Computed values

GFN1-xTB (tight binding) predicts that wurtzite carborundum has a min. optical phonon freq. at Γ (imag. as negative) of 232.7 1/cm.
GFN1-xTB (tight binding) gives CuAu-ordered InGaP₂ an alloy formation enthalpy from the F4̄3m parent compounds InP and GaP of -126.1 meV/atom.
PW91 predicts that wurtzite zinc monoxide in P6₃mc, no. 186 (biaxial ε_∥ = -1.5%, (0001) plane) has a strain energy per atom of 4.065 meV/atom and an average in-plane stress (σ_xx + σ_yy)/2 (tensile > 0) of -3.308 GPa.
GGA-PBEsol predicts that InTe (indium(II) telluride) in Fm3̄m, no. 225 (external pressure of 3 GPa) has a bulk modulus B_0 of 64 GPa. As measured, InTe (6-coordinate, Fm-3m) at ambient pressure has a bulk modulus of 69.7 GPa.
PBE+D4 predicts that In (indium metal) in I4/mmm, no. 139 (biaxial ε_∥ = +1%, (110) plane) has a near-Fermi-level density of states (DOS, window half-width ≈ 0.2 eV) of 0.446 states/eV per atom, an average Fermi velocity of 14.96 10⁵ m/s, an orientationally averaged unscreened plasma frequency of 10.41 eV, an orientationally averaged ρλ figure of merit of 7.266 10⁻¹⁶ Ω m² and an average in-plane stress (σ_xx + σ_yy)/2 (tensile > 0) of 0.360 GPa. Experimentally, unstrained In (I4/mmm) has a plasma energy of 10.9 eV (unrestricted Drude plus two-Lorentz fit).
GGA-PBEsol predicts that fcc rhenium (remark: doubtful) has a C44 of 237.2 GPa.
GGA-PBEsol gives Lu (lutecium) in P6₃/mmc, no. 194 a bulk resistivity × MFP, c direction of 5.854 10⁻¹⁶ Ω m².
GGA-PBEsol predicts that the Ti-Ru-Cu compound Ti₂RuCu in P4mm, no. 99 has a formation energy of -0.2 eV/atom.